{"compound": "orthorhombic Ag2GeSSe2", "space_group": "Cmc2_1, #36", "method": "PET-OMAD-S (machine-learned potential)", "G_VRH [GPa]": 14.60, "VRH-averaged elastic modulus E [GPa]": 39.95, "VRH Poisson's ratio": 0.368, "polycrystalline longitudinal sound velocity [km/s]": 3.525, "isotropic aggregate V_S [km/s]": 1.611, "Θ_D (elastic) [K]": 188.7}
{"compound": "tetragonal Pd3MnZr4", "space_group": "P4/mmm, #123", "method": "PET-OMat-S (machine-learned potential)", "G_VRH [GPa]": 25.99, "VRH-averaged elastic modulus E [GPa]": 73.24, "second-order elastic constant C11 [GPa]": 154.2, "second-order elastic constant C12 [GPa]": 112.8, "second-order elastic constant C13 [GPa]": 130.4, "second-order elastic constant C33 [GPa]": 166.4}
{"compound": "WMn2Zn", "space_group": "P4/mmm", "method": "r2SCAN meta-GGA", "remark": "doubtful", "G_VRH [GPa]": 72.48, "VRH-averaged elastic modulus E [GPa]": 180.0, "second-order elastic constant C11 [GPa]": 178.4, "second-order elastic constant C12 [GPa]": 90.83, "second-order elastic constant C13 [GPa]": 82.00, "second-order elastic constant C33 [GPa]": 178.3}
{"compound": "rhombohedral Zn4CdSe4Te", "space_group": "R3m, #160", "method": "PET-OMat-S (machine-learned potential)", "G_VRH [GPa]": 20.17, "VRH-averaged elastic modulus E [GPa]": 53.07, "second-order elastic constant C11 [GPa]": 76.44, "second-order elastic constant C12 [GPa]": 30.79, "second-order elastic constant C13 [GPa]": 30.76, "second-order elastic constant C33 [GPa]": 96.01}
{"compound": "rhombohedral Cu2BaSi", "space_group": "R3m, #160", "method": "MACE-MPA-0 (machine-learned potential)", "G_VRH [GPa]": 14.49, "VRH-averaged elastic modulus E [GPa]": 39.42, "second-order elastic constant C11 [GPa]": 126.5, "second-order elastic constant C12 [GPa]": 46.36, "second-order elastic constant C13 [GPa]": 8.20, "second-order elastic constant C33 [GPa]": 73.41}
{"compound": "cubic Zn6RhMn", "space_group": "Fm-3m, #225", "method": "MACE-MPA-0 (machine-learned potential)", "G_VRH [GPa]": 46.15, "VRH-averaged elastic modulus E [GPa]": 121.7, "second-order elastic constant C11 [GPa]": 146.1, "second-order elastic constant C12 [GPa]": 94.68, "second-order elastic constant C44 [GPa]": 68.26, "VRH Poisson's ratio": 0.319}
{"compound": "A-type Y2O3", "method": "LDA+SOC", "G_VRH [GPa]": 58.13, "VRH-averaged elastic modulus E [GPa]": 155.9, "second-order elastic constant C11 [GPa]": 278.3, "second-order elastic constant C12 [GPa]": 161.9, "second-order elastic constant C13 [GPa]": 110.6, "measured": "Y2O3 (Ia-3): shear modulus = 65.9 GPa (ceramic, dynamic elastic sphere resonance), Young's modulus = 176 GPa (polycrystal, compiled measured moduli)"}
{"compound": "tetragonal Ni9Co2As", "space_group": "P4/mmm, #123", "method": "PET-OMat-S (machine-learned potential)", "G_VRH [GPa]": 76.45, "VRH-averaged elastic modulus E [GPa]": 201.8, "second-order elastic constant C11 [GPa]": 258.8, "second-order elastic constant C12 [GPa]": 152.2, "second-order elastic constant C13 [GPa]": 152.9, "second-order elastic constant C33 [GPa]": 248.8}
{"compound": "cubic Ni2GeSe4", "space_group": "Fd-3m, #227", "method": "r2SCAN meta-GGA", "remark": "doubtful", "G_VRH [GPa]": 10.44, "VRH-averaged elastic modulus E [GPa]": 29.98, "VRH Poisson's ratio": 0.436}
{"compound": "HfZr2NbS8", "space_group": "I4/mmm", "method": "MACE-MPA-0 (machine-learned potential)", "G_VRH [GPa]": 12.97, "VRH-averaged elastic modulus E [GPa]": 37.35, "second-order elastic constant C11 [GPa]": 163.6, "second-order elastic constant C12 [GPa]": 73.97, "second-order elastic constant C13 [GPa]": 73.67, "second-order elastic constant C33 [GPa]": 161.8}
{"compound": "Zr4Fe2IrRh", "space_group": "P4/mmm", "method": "PET-OMat-S (machine-learned potential)", "G_VRH [GPa]": 47.46, "VRH-averaged elastic modulus E [GPa]": 129.3, "second-order elastic constant C11 [GPa]": 219.2, "second-order elastic constant C12 [GPa]": 131.1, "second-order elastic constant C13 [GPa]": 120.9, "second-order elastic constant C33 [GPa]": 228.9}
{"compound": "orthorhombic Pt4Ti2HfSb4", "space_group": "Aem2, #39", "method": "PET-OMat-S (machine-learned potential)", "G_VRH [GPa]": 49.16, "VRH-averaged elastic modulus E [GPa]": 129.0, "highest Gamma-point phonon wavenumber of the calculated cell [1/cm]": 256.7, "energy per atom referenced to the I-42m atomic arrangement [meV atom⁻¹]": -2.888, "VRH Poisson's ratio": 0.312, "polycrystalline longitudinal sound velocity [km/s]": 4.149}
{"compound": "tetragonal HgLiRbTe2", "space_group": "I-4m2, #119", "system": "in the CsLiHgTe2 lattice", "method": "DFT (PBEsol)", "G_VRH [GPa]": 8.37, "VRH-averaged elastic modulus E [GPa]": 21.42, "second-order elastic constant C11 [GPa]": 41.92, "second-order elastic constant C12 [GPa]": 3.55, "second-order elastic constant C13 [GPa]": 8.02}
{"compound": "SiGeO4", "space_group": "Cmmm", "method": "r2SCAN meta-GGA", "G_VRH [GPa]": 182.2, "VRH-averaged elastic modulus E [GPa]": 449.6, "isotropic aggregate V_S [km/s]": 5.845, "Θ_D (elastic) [K]": 943.1}
{"compound": "tetragonal SnGe2Si13", "space_group": "P-42m, #111", "method": "r2SCAN meta-GGA", "G_VRH [GPa]": 63.35, "VRH-averaged elastic modulus E [GPa]": 153.6, "second-order elastic constant C11 [GPa]": 153.7, "second-order elastic constant C12 [GPa]": 57.06, "second-order elastic constant C13 [GPa]": 56.69}
{"compound": "InAl3P3As", "space_group": "P3m1", "method": "DFT (PBEsol)", "G_VRH [GPa]": 38.77, "VRH-averaged elastic modulus E [GPa]": 99.66, "second-order elastic constant C11 [GPa]": 133.8, "second-order elastic constant C12 [GPa]": 54.69, "second-order elastic constant C13 [GPa]": 40.92}